Calculated properties

r²SCAN predicts that the (100) surface of Mg2Cd3STe4 (Imm2) (4.5 Å film) has an electron affinity (EA) of 3.1 eV.

r²SCAN gives a neutral Cu-on-Al antisite (next to 10 Al and 2 Cu) in CuAl7 (Fm-3m) (64-atom cell, Al-rich) a defect formation energy of 0.0 eV.

r²SCAN+D3(BJ) predicts that a 2D form of Na₂ZrCl₆ (R3̄) (1L) has an average nearest-neighbour interatomic distance of 2.549 Å, a thickness between the outermost atoms of 2.839 Å and a unit-cell parameter a of 6.808 Å.

PBEsol+SOC predicts that Pt₃Ni₂Au (P4/mmm) has a density of states within about 0.2 eV of the Fermi energy of 1.364 states/eV per atom, a maximum spin magnetic moment on a single atom of 0.536 μB and a largest absolute orbital contribution to an atom's magnetic moment of 0.087 μB.

In the lab, HgS (F-43m) shows a volume of 25.05 Å³/atom (diffraction). MACE-MPA-0 (machine-learned potential) gives HgS (Cmc2₁) an average volume per atom of 27 A^3/atom.

r²SCAN predicts that Hf on the La site in Sr₂La₂O₅ (Cmce) (1 of 8 replaced) has a net spin magnetic moment per cell of 1 μB and a maximum spin magnetic moment on a single atom of 0.131 μB.

HSE12s gives the (100) surface of ZrNbGa (I4/mmm) (9.6-Å-thick slab) a density of states within about 0.2 eV of the Fermi energy of 0.830 states/eV per atom.

HSE12 predicts that Ni₃AuC (Pm3̄m) has a maximum spin magnetic moment on a single atom of 0.849 μB.

PET-OMat-S (machine-learned potential) predicts that Ti₂TaNbCo₄Al₄ (Cm) has a VRH shear modulus G of 69.62 GPa, a Young's modulus E in the Hill approximation of 181.3 GPa, a highest Gamma-point phonon wavenumber of the calculated cell of 410.1 cm-1, a ΔE_mix vs. Amm2 TiTaCo₂Al₂ and Amm2 TiNbCo₂Al₂ of -0.359 meV per atom, a Poisson's ratio (Voigt–Reuss–Hill average) of 0.302 and a longitudinal wave velocity of the polycrystalline aggregate of 5.921 km s⁻¹.

rVV10 gives Nb on the Si site in CdI2-type SiS₂ (x_Nb = 11.1%) (remark: doubtful: the moment doesn't fit the electron count, so bands are partly filled on this k-mesh) a computed maximum gap around the Fermi energy of 0.762 eV and a computed energy gap between occupied and unoccupied states of 0.000 eV.

HSE06 predicts that the (010) surface of CuZnGaSe₃ (Cm) (7.9-Å-thick slab) has an ionisation energy of 5.9 eV.

r²SCAN gives MgPt₄Ni₂Pd₂ (Imm2) a magnetic moment of 0.3 μB/atom.

HSE12s gives a (112̄0)-oriented slab of RbNaTlBi (~11 Å thick, indexed on the ordered crystal's axes) a computed band-gap energy of 0.9 eV.

r²SCAN predicts that the (100) surface of Sr₂ZnNAs (P2₁/m) (6.5-Å-thick slab) has an electron affinity (EA) of 1.6 eV.

HSE06 predicts that the (100) surface of AgCd2AlS4 (I-42m) (5.7 Å film) has an electron affinity (EA) of 4.3 eV.

HSEsol predicts that AlInGa₂O₆ (P3₁) has a strong optical absorption onset E_onset at 10 μm⁻¹ of 5.129 eV, an optical reflectance for 589 nm light of 6.793 %, a real part of the complex refractive index at 589 nm of 1.705, an Im(ñ) at 589 nm of 0.000, a real part of the complex refractive index at 193 nm of 1.895 and an Im(ñ) at 193 nm of 0.405.

MGGAC gives VGeO₄ (I4₁md) a strong optical absorption onset E_onset at 10 μm⁻¹ of 2.536 eV, an optical reflectance for 589 nm light of 21.79 %, a real part of the complex refractive index at 589 nm of 2.748, an Im(ñ) at 589 nm of 0.078, a real part of the complex refractive index at 193 nm of 2.319 and an Im(ñ) at 193 nm of 1.048.

r²SCAN+SOC gives Br on the C site in perovskite Ti₃AlC (x_Br = 14.3%) a density of states within about 0.4 eV of the Fermi energy of 0.794 states/eV per atom.

HSE06 gives the (101̄0) surface of MgLaCu₂ (P6₃/mmc) (4.0-Å-thick slab) a work function Φ of 2.8 eV.

r²SCAN predicts that W₄Ir₅Zn (P4/mmm) has a density of states within about 0.4 eV of the Fermi energy of 0.432 states/eV per atom.

HSE06 gives a neutral Ta vacancy (site 3 of 4) in Ta₂NbCN₂ (Cm) (periodic cell with 36 atoms) a density of states within about 0.4 eV of the Fermi energy of 0.327 states/eV per atom.

Experimentally, CaO (Fm-3m) has a mean surface energy of 1.31 J/m² (heat of solution). PBEsol predicts that the (11-20) surface of CaO (P63/mmc) (9.9 Å film) has a surface energy γ of 0.8 J m⁻².

PBEsol+SOC gives a (001) film of Sc2N (about 7 Å thick) a work function Φ of 2.9 eV.

r²SCAN predicts that the (112̄0) surface of PtPdSi₄ (R3̄m) (8.2-Å-thick slab) has a surface energy γ of 0.9 J m⁻².

PBEsol predicts that a neutral C vacancy (next to 2 Hf and 4 Ti) in Ti₃Hf₂C₂N₃ (Imm2) (periodic cell with 50 atoms) has a density of states within about 0.4 eV of the Fermi energy of 0.339 states/eV per atom.

optB88-vdW+U predicts that Fe on the Al site in zincblende AlAs (1 of 27 replaced) has a net spin magnetic moment per cell of 5.004 μB and a maximum spin magnetic moment on a single atom of 3.723 μB.

HISS predicts that BaAu₅ (P6/mmm) has a density of states within about 0.2 eV of the Fermi energy of 0.293 states/eV per atom.

LDA gives the (010) surface of Rh₂CuAl₈ (C2/m) (20.4-Å-thick slab) a work function Φ of 4.6 eV.

r²SCAN predicts that Fe₅Co₂Ni₅ (C2/m) (remark: doubtful: it includes the strain energy of another functional's geometry) has an E_f of -0.1 eV/atom.

N12 predicts that the (101̄0) surface of ZrPtSi (P6̄2m) (3.8-Å-thick slab) (remark: doubtful: it includes the strain energy of another functional's geometry) has a surface energy γ of 2.4 J m⁻².

PBEsol gives CrFe₂Rh (I4/mmm) (remark: doubtful) an average volume per atom of 12 A^3/atom.

PET-OMat-S (machine-learned potential) gives CoAu₈ (I4/mmm) (remark: not the ground state) a VRH shear modulus G of 14.12 GPa, a Young's modulus E in the Hill approximation of 40.91 GPa, a c11 of 147.2 GPa, a c12 of 119.5 GPa, a c13 of 131.7 GPa and a c33 of 140.4 GPa.